| Compound | Space group | Method | Remark | Bulk modulus [GPa] | expt. |
|---|---|---|---|---|---|
| AuCu | Pmmn | r2SCAN | - | 150 | AuCu (alloy, Fm-3m): bulk modulus 163 GPa ((C11+2C12)/3 from measured elastic constants) |
| Sr2CaPbTe4 | P2/m | MACE-MPA-0 (machine-learned potential) | - | 36 | - |
| Sr4MnCuO6 | C2/m, No. 12 | PBEsol | - | 95 | - |
| LaHfNi | P4/nmm, No. 129 | PET-OMat-S (machine-learned potential) | - | 77 | - |
| TiSnPtSe6 | P3m1, No. 156 | HSE06+D3(BJ) | - | 49 | - |
| CdPtNiPb | F-43m, No. 216 | HSE06 | - | 116 | - |
| Mg7ZnGe4 | P-43m, No. 215 | HSE06 | - | 56 | - |
| Ca2BiIO6 | R3 | LC-ωPBE | - | 65 | - |
| Na3Ag3Sb2 | R-3m, No. 166 | MACE-MPA-0 (machine-learned potential) | - | 29 | - |
| SrAg2Sn3 | P6/mmm | r2SCAN | - | 54 | - |
| RhInSn | Ima2, No. 46 | MACE-MPA-0 (machine-learned potential) | - | 90 | - |
| La2YGa | P4/mmm, No. 123 | HSE06 | - | 41 | - |
| Cs2KNaOAt2 | Immm, No. 71 | PBEsol | - | 13 | - |
| RbSnH | Ama2, No. 40 | r2SCAN | - | 15 | - |
| defect zinc-blende Si3P4 | - | PBEsol | - | 74 | - |
| VSnSSe3 | Cm, No. 8 | rVV10 | doubtful: it relaxed to a cell whose proportions differ from the given one's by over 8% | 34 | - |
| Ti2CuAl3 | Cmmm | PET-OMat-S (machine-learned potential) | - | 113 | - |
| Pt4Se7S | P3m1, No. 156 | rVV10 | - | 53 | - |
| InGaB2As3Sb | Cm | PET-OMAD-S (machine-learned potential) | - | 79 | - |
| TaW3Mo4 | Pmmm, No. 47 | HSE12s | - | 301 | - |
| Li4CuNI2 | Immm, No. 71 | PBEsol | - | 33 | - |
| InAl4N4As | R3m | PET-OMat-S (machine-learned potential) | - | 128 | - |
| CaZnBr2 | R-3m | PBEsol | - | 8 | - |
| Sr3ZnGa3Si2 | P-62m, No. 189 | MACE-MPA-0 (machine-learned potential) | - | 41 | - |